Simulation summary

With DFT (PBE), we obtain for Cu3Au-type Zr3In a mean atomic volume of 22 Å^3/atom. When it is measured, the volume is 22.18 Å³/atom (diffraction).
Calculations on LaLuCo4B4 (P4/mmm) with DFT (r2SCAN) yield a ρ of 8.15 g/cm^3, a cohesive energy of 5.68 eV/atom and a DOS at the Fermi level of 0.326 per eV per atom.
With PBE force theorem, mean field, we obtain for Co5NiPt2 (P4/mmm) (transition: Curie) a mean-field T_C from force-theorem exchange parameters of 1364 K.
With r²SCAN+rVV10, we obtain for Sm4N2S3 (C2/m) a bulk modulus B of 81 GPa.